First-principles data

PBE predicts that δ′-NbN (P63/mmc) (+0.8% uniaxial strain along [0001]) (remark: without LO-TO splitting) has a highest-frequency Γ mode without LO–TO splitting of 627 cm-1. SCAN predicts that a freestanding sheet of WS2 (tungsten disulfide) (biaxial strain ε∥ = +1.5%) (remark: without LO-TO splitting) has a highest-frequency Γ mode without LO–TO splitting of 436 cm-1. r²SCAN gives Si3As4 (P31c, #159) (-3.6% (0001) biaxial strain) (remark: without LO-TO splitting) a highest-frequency Γ mode without LO–TO splitting of 451 cm-1. PET-OMat-S (machine-learned potential) gives Ag3Cu2NiSn2 (Pmm2, #25) (remark: without LO-TO splitting) a highest-frequency Γ mode without LO–TO splitting of 183 cm-1. MACE-MPA-0 (machine-learned potential) gives ordered PbSe0.5Te0.5 (P4/mmm, #123) (remark: without LO-TO splitting) a highest-frequency Γ mode without LO–TO splitting of 73 cm-1. Measurements on unstrained BaS (Fm-3m) find a highest zone-centre phonon of 150 cm⁻¹ (infrared reflection TO mode). PET-OMAD-S (machine-learned potential) gives B1 barium sulfide (+2% axial strain in the [110] direction) (remark: without LO-TO splitting) a highest-frequency Γ mode without LO–TO splitting of 147 cm-1. PBE gives a freestanding sheet of TaPtS4 (biaxial strain ε∥ = +3%) (remark: without LO-TO splitting) a highest-frequency Γ mode without LO–TO splitting of 322 cm-1. PET-OMAD-S (machine-learned potential) gives Li2TaPO6 (P4/m, #83) (remark: without LO-TO splitting) a highest-frequency Γ mode without LO–TO splitting of 950 cm-1. MACE-MPA-0 (machine-learned potential) gives Hf4CP3 (Pmmm, #47) (remark: without LO-TO splitting) a highest-frequency Γ mode without LO–TO splitting of 437 cm-1. LDA gives GeSb2Se4 (I-4m2, #119) (remark: without LO-TO splitting) a highest-frequency Γ mode without LO–TO splitting of 140 cm-1. LDA predicts that ZnSiN2 (zinc silicon nitride) (P3m1, #156) (remark: without LO-TO splitting) has a highest-frequency Γ mode without LO–TO splitting of 1018 cm-1. PBEsol gives ordered In0.5Ga0.5S (I222, #23) (remark: without LO-TO splitting) a highest-frequency Γ mode without LO–TO splitting of 354 cm-1.